Computed values

Within r2SCAN, Ba2Sr2Sn3Si5 (space group Cm) (-1% biaxial strain in the (001) plane) is found to have a V/N of 28.1 Å³ per atom.
ordered Ge0.25Si0.75C (space group P3m1) was studied in PET-OMAD-S (machine-learned potential) (remark: without LO-TO splitting), where its ω_max(Γ) equals 881 1/cm.
Within LDA, hexagonal diamond Si (space group P63/mmc) (-0.5% biaxial strain in the (10-10) plane) (remark: doubtful: the gap is so narrow that the bands may be inverted) is found to have an average electron effective mass of 0.26 m_e. Experiment gives unstrained Si (phase not stated) an electron mass of 0.19 m_e (smallest effective mass).
Within PBEsol, Al2SiO5 (space group C2/c) is found to have a calculated bandgap energy of 5.77 eV. Measurements on Al2SiO5 (Pnma) find a band gap of 9.1 eV (single crystal, XPS valence edge plus core-level electron energy loss onset).
Within PET-OMAD-S (machine-learned potential), a sheet of Ca2CuO2Br2 (+0.8% biaxial strain in its plane) (remark: without LO-TO splitting) is found to have an ω_max(Γ) of 595 1/cm.
2H-WSe2 (space group P6_3/mmc) (-1.2% (0001) biaxial strain) was studied in PET-OMAD-S+D3(BJ) (machine-learned potential), where its elastic strain energy equals 4.496 meV per atom and its half-trace of the in-plane stress tensor (compression negative) equals -3.237 GPa.
A 2D sheet of NaBiCl4 was studied in RPBE, where its electron affinity χ equals 4.92 eV.
Within LDA, CdSc2S4 (space group Ama2) is found to have a V/N of 21.2 Å³ per atom.
FeRu (space group Pm-3m) was studied in AM05, where its DOS within ~0.2 eV of EF equals 1.315 states/eV per atom, its mean Fermi speed equals 4.026 10⁵ m/s, its spin polarization near the Fermi level equals -24.03 %, its highest spin moment of any atom equals 2.365 μB and its total-energy difference E − E_P4/nmm equals 114.7 meV per atom.
Within PET-OMat-S (machine-learned potential), YSc2N3 (space group C2/m) is found to have a bulk modulus K of 175 GPa.
Within SevenNet-l3i5 (machine-learned potential), Mg4PdZn (space group C2/m) ([010] axis strained uniaxially by +1%) (remark: doubtful: it relaxed to a cell whose proportions differ from the given one's by over 8%) is found to have a V/N of 18.9 Å³ per atom.
RuCo3GeSi3 (space group R3) was studied in PBEsol, where its formation energy per atom equals -0.57 eV atom⁻¹.